r2SCAN gives bromargyrite (silver bromide) (using the r2SCAN-rVV10 relaxed structure) an optical dielectric constant of 5.32. Experimentally, it has an electronic permittivity of 4.65 (optical dielectric constant).
r2SCAN predicts that cubic Laves phase GdPt2 has a formation energy from the elements of -1.1 eV/atom. Measurements on it find a formation enthalpy of -299.9 kJ/mol (powder, direct synthesis calorimetry).
B3LYP predicts that β-strontium cyanamide has a computed smallest valence-to-conduction band separation at the same k-point of 5.58 eV.
r²SCAN+rVV10 gives C15 ZrZn2 an a-axis lattice constant of 7.326 Å. Experimentally, it has a = 7.393 Å.